Calculated properties

Task: estimate the DFT (PBEsol) result for Re4Fe2PtNi3 (P4mm).
Answer: E_form 0.1 eV/atom

Task: estimate the DFT (r2SCAN) result for Bi2Si3O9 (P63/m, hexagonal) (-0.75% (10-10) biaxial strain).
Answer: hole conductivity effective mass (directional harmonic mean) 1.846 mₑ, strain energy 0.948 meV/atom and mean in-plane normal stress in the tension-positive convention -1.129 GPa

Q: What does WC give for YAgCuIn (F-43m)?
A: The E_form is -0.4 eV/atom.

Task: estimate the optB88-vdW result for Mn2Co4AlGe (R-3m, rhombohedral).
Answer: net spin moment 1.1 μ_B/atom

Experimentally, MnS2 (Pa-3) has a volume of 18.76 Å³/atom (diffraction).
Q: What does r2SCAN+rVV10 give for MnS2 (P-3m1)?
A: The atomic volume is 18 A^3/atom.

Q: What does DFT (LDA) give for Mn5Fe (Amm2) (remark: doubtful: the average over energy may be far from the value at the Fermi level itself, and can even change the other way)?
A: The mean density of states in a window of roughly ±0.2 eV centred on EF is 1.224 states/eV per atom.

Task: estimate the hybrid DFT (HSE06) result for Ir5Pd (P4/mmm, tetragonal).
Answer: computed VBM–CBM gap 0.0 eV

Q: What does GAM give for copper thiophosphate (P-43m, cubic)?
A: The E_form is -0.2 eV/atom.

Measurements on unstrained SiTe (amorphous) find an optical gap of 1.24 eV (mobility edge to mobility edge transition, pump-probe reflectivity).
Q: What does SCAN0 give for silicon monotelluride (Cmc21, orthorhombic) (uniaxially strained by +1.5% along [001])?
A: The computed VBM–CBM gap is 1.7 eV.

Task: estimate the PET-OMat-S (machine-learned potential) result for Pt3PdFe4 (P4mm, tetragonal).
Answer: E_form -0.2 eV/atom

Q: What does r2SCAN+rVV10 give for Mg2MnCl6 (C2/m) (spins ferromagnetic)?
A: The net spin moment is 0.6 μ_B/atom.

Q: What does PBEsol+DMFT give for TaTiVHfS8 (P2/m)?
A: The largest screened d-shell local moment in the paramagnetic phase is 1.696 Bohr magnetons, the largest equal-time local magnetic moment of any d shell is 2.272 Bohr magnetons and the quasiparticle mass enhancement is 2.952.